Computed values

Task: estimate the optB86b-vdW result for ordered Ba0.5Sr0.5F (R-3m) (+3% biaxial strain in (0001), no Poisson relaxation).
Answer: density of states within about 0.2 eV of the Fermi level 0.271 states/eV per atom, mean Fermi velocity 2.652 10⁵ m/s, energy relative to the unstrained cell 11.56 meV/atom and mean in-plane stress, positive in tension 2.240 GPa

Q: What does AM05 give for NbAu (P2_1/m)?
A: The density of states within about 0.2 eV of the Fermi level is 0.843 states/eV per atom and the mean Fermi velocity is 4.847 10⁵ m/s.

Task: estimate the PBEsol result for ZrSn6 (Fm-3m) (using the ZrIn6 cell parameters) (remark: doubtful: the k-mesh, or the interpolation on it, may be too coarse).
Answer: density of states within about 0.2 eV of the Fermi level 0.665 states/eV per atom

Q: What does HSE06 give for NbRuIrMo (Pmmm)?
A: The density of states within about 0.2 eV of the Fermi level is 0.738 states/eV per atom and the mean Fermi velocity is 7.005 10⁵ m/s.

Task: estimate the HSE06 result for CaZr2Ir2 (I4/mmm) (-1.5% biaxial strain in the (001) plane).
Answer: density of states within about 0.2 eV of the Fermi level 0.511 states/eV per atom, energy relative to the unstrained cell 5.232 meV/atom and mean in-plane stress, positive in tension -2.719 GPa

Q: What does WC give for Rh7Sn (Fm-3m) (remark: doubtful)?
A: The density of states within about 0.2 eV of the Fermi level is 0.999 states/eV per atom.

Q: What does mBEEF give for MoNi (P21/m)?
A: The density of states within about 0.2 eV of the Fermi level is 0.860 states/eV per atom.

Task: estimate the MS0 result for TlAlO2 (P63/mmc).
Answer: density of states within about 0.2 eV of the Fermi level 0.089 states/eV per atom

Task: estimate the LDA result for NbNi4Al5 (P4/mmm).
Answer: density of states within about 0.2 eV of the Fermi level 0.365 states/eV per atom

Q: What does HSE06 give for ScPt2Zn (I4/mmm) (uniaxial strain ε = -1.5% along [100])?
A: The density of states within about 0.2 eV of the Fermi level is 0.240 states/eV per atom, the mean Fermi velocity is 9.004 10⁵ m/s, the energy relative to the unstrained cell is 1.585 meV/atom and the uniaxial stress, positive in tension is -2.075 GPa.

Task: estimate the PBEsol result for FeCo3Ni2 (P2/m).
Answer: density of states within about 0.2 eV of the Fermi level 1.058 states/eV per atom, spin polarisation near the Fermi level -68.02 %, shear modulus (Hill average) 103.3 GPa, Young's modulus (Hill average) 269.3 GPa, largest spin moment on one atom 2.480 μB and Poisson's ratio (Hill average) 0.304

Task: estimate the optB88-vdW result for Ta2MoIr (P4/mmm).
Answer: density of states within about 0.2 eV of the Fermi level 0.633 states/eV per atom and mean Fermi velocity 4.666 10⁵ m/s

Task: estimate the mTASK result for YZnNiGe2 (I-4m2).
Answer: density of states within about 0.2 eV of the Fermi level 0.205 states/eV per atom

Task: estimate the HSE06 result for tantalum dioxide (P4_2/mnm) (using the VO2 cell parameters).
Answer: density of states within about 0.2 eV of the Fermi level 0.333 states/eV per atom

Task: estimate the PBEsol result for CoPtW2P4 (P-3m1) (using the CoNiW2P4 cell parameters).
Answer: density of states within about 0.2 eV of the Fermi level 0.284 states/eV per atom

Experiment gives Ir (Fm-3m) a product of resistivity and mean free path of 3.8 10⁻¹⁶ Ω m² (film, 295 K, by Fuchs' model, Fuchs-Sondheimer fit of resistivity against thickness).
Task: estimate the r2SCAN+D3(BJ) result for fcc Ir (Fm-3m) (-1.6% biaxial strain in the (111) plane).
Answer: density of states within about 0.2 eV of the Fermi level 0.841 states/eV per atom, mean Fermi velocity 8.399 10⁵ m/s, Drude plasma energy (mean over directions) 11.17 eV, Drude plasma energy (in the basal plane) 11.15 eV, Drude plasma energy (along c) 11.20 eV and resistivity times mean free path, ρλ (mean over directions) 3.640 10⁻¹⁶ Ω m²